Calculated properties

Ba4Au7GaF32 [P1] by r2SCAN → formation energy -2.2 eV/atom
Rb2BaTa2O7 [I4/mmm] by r2SCAN → formation energy -3.0 eV/atom
ScInTe3 [C2/m] by r²SCAN+rVV10 → formation energy -0.9 eV/atom
Ho6NpO12 [R-3] by r2SCAN → formation energy -3.8 eV/atom
Cr12P7 [P-6], spin polarization neglected by r²SCAN+rVV10 → formation energy -0.3 eV/atom
beta-platinum dioxide [Pnnm] by r2SCAN → formation energy -0.6 eV/atom [experimental value: PtO2 (phase not stated): formation enthalpy = -134 kJ/mol (298 K)]
BiICl2 [C2/m] by r²SCAN+rVV10 → formation energy -1.0 eV/atom
Pt7CrN16 [R-3] by r2SCAN → formation energy 0.3 eV/atom
BaCa7Ti16O40 [Fmm2] by r²SCANh → formation energy -3.4 eV/atom
gallium arsenate [I-4], spin polarization neglected by r2SCAN → formation energy -1.6 eV/atom [experimental value: GaAsO4 (P3121): formation enthalpy = -240.6 kcal/mol (298 K)]
MgIrB [Pnma] by r²SCAN+rVV10 → formation energy -0.4 eV/atom
RaCa2O3 [P-3m1] by r2SCAN → formation energy -2.9 eV/atom
PaRu2Al [P4/mmm] by r2SCAN → formation energy -0.7 eV/atom
Bi2SeS2 [R-3m] by r2SCAN → formation energy -0.4 eV/atom
CdInAsS [R3m] by r2SCAN → formation energy -0.6 eV/atom
CsC2N5 [C2/c] by r2SCAN → formation energy 0.1 eV/atom
Zr5Al4 [P63/mcm] by r2SCAN → formation energy -0.5 eV/atom [experimental value: formation enthalpy = -468 kJ/mol (Knudsen effusion)]
La2AlGe3 [Imm2] by r2SCAN → formation energy -0.8 eV/atom
Ge6SiO8 [F-43m] by r2SCAN → formation energy -1.5 eV/atom
Li7NbO6 [R3] by r2SCAN → formation energy -2.3 eV/atom
BeO [F-43m] by r2SCAN → formation energy -3.0 eV/atom [experimental value: BeO (P63mc): formation enthalpy = -599 kJ/mol (298 K)]
Ba8Sr8PbTi15O48 [Imm2] by r²SCANh → formation energy -3.3 eV/atom
LiCuIn4 [I422] by r2SCAN → formation energy -0.1 eV/atom
Y2Rh2In [P4/mbm] by r2SCAN → formation energy -0.8 eV/atom